compound; symmetry; case; method; remark; result; observed
SrLa₃MgIn₃; R3m; -; DFT-PBEsol; -; "DOS near E_F (about ±0.4 eV) 0.779 states/eV per atom; La₄MgIn₃–Sr₄MgIn₃ mixing energy (R3̄m endmembers as reference) 6.150 meV atom⁻¹"; -
Fe₁₂PdPt₃; Im3̄m; -; EAM (force field); -; atomic volume 12.1 Å³ per atom; -
RbK2IrH6; Fm-3m; neutral Rb-on-K antisite, 30-atom cell, from the pure elements; DFT-HSE06; -; defect formation energy 0.05 eV; -
In₅GaAs₃Sb₃; Cm; neutral In-site vacancy (V_In) (site 4 of 5), 36-atom cell, chemical potentials of the pure elements; PET-MAD-S 1.6 (machine-learned potential); -; defect formation energy 2.97 eV; -
Mg₃Y₂Si₃N₈; Pm; Al replacing Si (Al_Si) (site 2 of 2), substituted fraction x = 1/6; DFT (LDA); doubtful: it includes the strain energy of another functional's geometry; ΔE_sub 1.39 eV; -
Pt3PdCo2Si6; Pmm2; -; DFT-PBEsol; -; heat of formation -0.61 eV per atom; -
BNbO4; F-43m; -; DFT-r2SCAN; -; atomic volume 18.3 Å³ per atom; BNbO4 (I41/amd): volume 8.81 Å³/atom (diffraction)
Sr₄SiGeO₈; Cmmm; -; DFT-HSE06; -; Sr₂SiO₄–Sr₂GeO₄ mixing energy (I4/mmm endmembers as reference) -1.158 meV atom⁻¹; -
Y2NiP; Amm2; -; DFT-PBEsol; without LO-TO splitting; highest phonon wavenumber at q = 0 (without LO–TO splitting) 287 cm⁻¹; -
CaMnAsH; P4/nmm; neutral H-site vacancy (V_H), 32-atom cell, chemical potentials of the pure elements; MACE-MPA-0 (machine-learned potential); -; defect formation energy 0.76 eV; -
Cr₄Fe; I4/m; -; TM; -; "DOS near E_F (about ±0.4 eV) 1.004 states/eV per atom; electron spin polarization in an energy window around E_F 24.99 %; largest local magnetic moment (spin contribution) 1.751 μB"; -
Y₂Pt₂Sn(100); P4/mbm; slab thickness = 7.6 Å; DFT-HSE06; doubtful: it includes the strain energy of another functional's geometry; γ_surf 1.43 J m-2; -
indium nitride (InN); F4̄3m; Pt replacing In (Pt_In), substituted fraction x = 1/27; DFT-PBEsol; doubtful: the run may have ended in a false, metastable or unconverged electronic or spin state; "net spin magnetic moment per cell 1 μB; largest local magnetic moment (spin contribution) 0.364 μB"; -
CoAlF₆(101̄0); R3̄; slab thickness = 4.3 Å; r²SCAN+rVV10; doubtful: the cells may differ in a second way, such as a distortion that only some of them made, so their differences needn't come from the stated change; E_vac − E_CBM 8.54 eV; -
Sr2MgBi2; Cmc21; (110) surface, 4.7 Å film; optPBE-vdW; -; valence band maximum below the vacuum level 3.91 eV; -
Cr₂Co₅Ir; I4/mmm; -; MACE-MPA-0 (machine-learned potential); -; heat of formation 0.01 eV per atom; -
Cu3BiS4; I-42m; neutral H interstitial, 32-atom cell, from the pure elements; vdW-DF3-opt1; doubtful: it includes the strain energy of another functional's geometry; defect formation energy 0.13 eV; -
Zr₂Ta₂MoC₅; Imm2; -; DFT-PBEsol; -; atomic volume 11.4 Å³ per atom; -
Ta₂WGe₆; C222; Bi replacing Ge (Bi_Ge) (next to 5 Ge, 2 Ta and 3 W), substituted fraction x = 1/24; DFT (LDA); -; DOS near E_F (about ±0.4 eV) 0.364 states/eV per atom; -
lead(IV) sulfide (PbS₂); Pnnm; (010) face, slab thickness = 10.5 Å; DFT-PBEsol; -; γ_surf 0.21 J m-2; -
LuCu₂Si₂(100); I4/mmm; slab thickness = 5.8 Å; DFT-PBEsol; doubtful; DOS near E_F (about ±0.2 eV) 0.476 states/eV per atom; -
Ag₂Te₂Se(001); C2/m; slab thickness = 17.1 Å; DFT (LDA); -; DOS near E_F (about ±0.2 eV) 0.661 states/eV per atom; -
HfCo2Ga; Fm-3m; neutral Hf vacancy, 32-atom cell, from the pure elements; DFT-PBEsol; -; defect formation energy 3.82 eV; -
PtPd₄Bi; C2/m; -; DFT-r2SCAN; -; minimum distance between any two atoms 2.819 Å; -
ScNi₉In₂; C2/m; Ga replacing In (Ga_In), substituted fraction x = 1/6; DFT-r2SCAN; -; "DOS near E_F (about ±0.4 eV) 0.924 states/eV per atom; electron spin polarization in an energy window around E_F -39.85 %; net spin magnetic moment per cell 9.484 μB; largest local magnetic moment (spin contribution) 0.473 μB"; -
Ta4AlC3; P63/mmc; Mg substituting for Ta (6-fold site), 4.17% Mg; DFT-PBEsol; -; DOS near E_F (about ±0.4 eV) 0.245 states/eV per atom; -
CrZn₄(110); I4/m; slab thickness = 8.4 Å; DFT-HSE06; -; electron work function 3.99 eV; -
Fe5CoNi4; P4/mmm; Li substituting for Ni (site 2 of 2), 25% Li; DFT-PBEsol; -; "DOS near E_F (about ±0.4 eV) 1.028 states/eV per atom; electron spin polarization in an energy window around E_F -26.60 %; net spin magnetic moment per cell 15.53 μB; largest local magnetic moment (spin contribution) 2.584 μB"; -
Zn₄SbPN₆; Cm; -; MS-B86bl; -; electron band mass 0.19 m0; -
Zr₆In₂N(111); Fm3̄m; slab thickness = 20.6 Å; DFT-HSE06; doubtful: it includes the strain energy of another functional's geometry; γ_surf 1.69 J m-2; -
MgCdZn₂O₄; P4̄2m; neutral Zn-site vacancy (V_Zn), 32-atom cell, chemical potentials of the pure elements; DFT-r2SCAN; -; defect formation energy 6.22 eV; -
Zn₅SSe₃Te(112̄0); R3m; slab thickness = 8.0 Å; HSE12; -; valence band maximum below the vacuum level 6.29 eV; -